Calculated properties

[r2SCAN+rVV10] GaTaO4 (gallium tantalate) (P-42c): calculated band gap = 4.91 eV [observed: GaTaO4 (P2/c): band gap 4.61 eV (powder, diffuse reflectance)]